MgLa2FeO6 (space group #148) by DFT-PBEsol → a-axis lattice constant 5.468 angstrom, unit cell dimension c 13.09 angstrom, density ρ 6.671 g cm⁻³, ⟨dNN⟩ 1.997 angstrom
PbZrN2 (space group R-3m) by DFT-PBEsol → bulk modulus B0 160 GPa
Ta4Nb3W (space group #123), +1.6% uniaxial strain along [100] by DFT-HSE06 → calculated Eg 0.0 eV
Mg4HgS5 (space group #166) by vdW-DF → hole conductivity effective mass (directional harmonic mean) 0.683 mₑ
MnFePd3Ni3 (space group C2/m) by DFT-HSE06 (remark: doubtful: the cell isn't fully relaxed) → electronic density of states near the Fermi level (within about 0.2 eV) 0.244 states/eV per atom, spin polarization ratio near the Fermi energy -18.80 %, Voigt–Reuss–Hill shear modulus 29.58 GPa, VRH Young's modulus 79.10 GPa, maximum atom-resolved spin moment 4.360 μB, Poisson's ratio νH in the Hill approximation 0.337
Fe2Pt3Ni2 (space group #8), -2% biaxial strain in the (010) plane by DFT-PBEsol → net magnetization 1.1 μB/atom
Mg2Pb3S3Se2 (space group #44) by DFT-PBEsol → mean atomic volume 24 Å^3/atom
TaP (space group Cmcm), -1% biaxial strain in the (001) plane by DFT-PBEsol → reflectivity R(λ = 589 nm) 53.73 %, refractive index at 589 nm 3.578, imaginary refractive index (589 nm) 3.158, refractive index at 193 nm 2.355, imaginary refractive index (193 nm) 2.583
europium(II) iodide (space group #62) by PBEsol+SOC → net magnetization 2.3 μB/atom
TiPd6Ge6 (space group #191) by PBEsol+SOC → electronic density of states near the Fermi level (within about 0.4 eV) 0.566 states/eV per atom, maximum atom-resolved spin moment 0.668 μB, maximum absolute site-resolved orbital moment m_orb 0.039 μB
EuAgGa3 (space group #107) by DFT-r2SCAN (remark: not the ground state) → mean atomic volume 20 Å^3/atom
Sr2Pt (space group #166) by DFT-PBEsol → density ρ 5.570 g cm⁻³, ⟨dNN⟩ 2.973 angstrom, a-axis lattice constant 4.397 angstrom, unit cell dimension c 19.78 angstrom, average of the 3 shortest interatomic distances from the Sr site 2.973 angstrom
CaPbC2O6 (space group #148) by SCAN → enthalpy of formation -2.0 eV/atom
GaAl7As8 (space group #25) by TASK → hole conductivity effective mass (directional harmonic mean) 0.279 mₑ
PdPtNi6 (space group P-6m2), spins ferromagnetic by DFT (LDA) → electronic density of states near the Fermi level (within about 0.2 eV) 1.869 states/eV per atom, spin polarization ratio near the Fermi energy -78.38 %, maximum atom-resolved spin moment 0.715 μB
orthorhombic antiperovskite Ca3SiO (space group #62) by GW (G₀W₀@HSE06) → calculated minimum direct energy gap 0.977 eV; vs lab value: band gap = 0.87 eV (powder, diffuse reflectance)
KAcCl4 (space group #227) by revPBE0 (remark: doubtful: it includes the strain energy of another functional's geometry) → energy relative to the ordered P4/mmm structure 34.48 meV per atom
LaCoGe (space group I41md) by DFT-r2SCAN → electronic density of states near the Fermi level (within about 0.2 eV) 0.712 states/eV per atom, Voigt–Reuss–Hill shear modulus 30.77 GPa, VRH Young's modulus 83.49 GPa, elastic constant C11 148.9 GPa, elastic constant C12 57.45 GPa, elastic constant C13 80.25 GPa
molybdenum phosphide (space group #109) by WC → electronic density of states near the Fermi level (within about 0.2 eV) 0.620 states/eV per atom, mean carrier speed at the Fermi energy 3.894 10⁵ m/s
MgPb3Se2Te2 (space group #35) by PET-MAD-S 1.6 (machine-learned potential) → Voigt–Reuss–Hill shear modulus 19.30 GPa, VRH Young's modulus 49.18 GPa, Poisson's ratio νH in the Hill approximation 0.274, speed of sound (longitudinal, polycrystalline) 2.995 km s⁻¹, aggregate shear-wave velocity VS 1.671 km s⁻¹, Debye temperature (elastic) 174.8 K
AlTa2W8 (space group #12) by r2SCAN+SOC → electronic density of states near the Fermi level (within about 0.4 eV) 0.504 states/eV per atom
TaWV2GeSi (space group Pm) by PET-OMat-S (machine-learned potential) → Voigt–Reuss–Hill shear modulus 68.65 GPa, VRH Young's modulus 184.7 GPa, Poisson's ratio νH in the Hill approximation 0.345, speed of sound (longitudinal, polycrystalline) 5.203 km s⁻¹, aggregate shear-wave velocity VS 2.531 km s⁻¹, Debye temperature (elastic) 346.0 K
Ta3Pb (space group I-42m), -3% biaxial strain in the (110) plane by DFT-PBEsol → electronic density of states near the Fermi level (within about 0.4 eV) 0.706 states/eV per atom, strain energy Es 27.78 meV per atom, half-trace of the in-plane stress tensor (compression negative) -4.245 GPa
LiTiCoSn (space group #216) by DFT-PBEsol → enthalpy of formation -0.5 eV/atom